{"formula": "KLaSeTe", "sg": "R3m", "xc": "r²SCAN", "hole conductivity effective mass (directional harmonic mean) [m₀]": 0.632, "VRH shear modulus G [GPa]": 18.53, "isotropic Young's modulus in the Voigt–Reuss–Hill (VRH) scheme [GPa]": 46.15, "second-order elastic constant C11 [GPa]": 62.17, "second-order elastic constant C12 [GPa]": 18.29}
{"formula": "ordered WVS0.5Te3.5", "sg": "P3m1", "case": "(0001) in-plane biaxial strain of +2%", "xc": "HSE06", "magnetic moment per atom [μB per atom]": 0.17}
{"formula": "Cu2LuO4", "sg": "I4_1/a", "case": "uniaxially strained by -1% along [001]", "xc": "PBEsol+DMFT", "largest long-lived d-shell local moment in the paramagnetic state [μ_B]": 0.328, "maximum equal-time d-shell moment [μ_B]": 0.862, "QP mass enhancement": 2.097}
{"formula": "CInLu3", "sg": "Pm-3m", "xc": "r²SCAN", "lowest ω_opt(Γ) (< 0 if imaginary) [1/cm]": 92.83}
{"formula": "In3Pt", "sg": "I4/mmm", "xc": "PBEsol", "remark": "doubtful: the cell is unstable against strain in DFT", "second-order elastic constant C11 [GPa]": 80.58, "second-order elastic constant C12 [GPa]": 96.55, "second-order elastic constant C13 [GPa]": 72.89, "second-order elastic constant C33 [GPa]": 116.5, "second-order elastic constant C44 [GPa]": -15.81}
{"formula": "Cl6K2Pu", "sg": "C2/m", "xc": "PBEsol", "magnetic moment per atom [μB per atom]": 0.44}
{"formula": "Li9Mg2O3Zn", "sg": "P-3m1", "xc": "PBEsol", "E_f [eV per atom]": -0.84}
{"formula": "N", "sg": "C222_1", "case": "at 1 GPa", "xc": "HSE06+D3", "calculated energy gap [eV]": 9.24, "measured": "N2 (Pa-3): optical gap = 8.5 eV (film, 6 K, VUV absorption)"}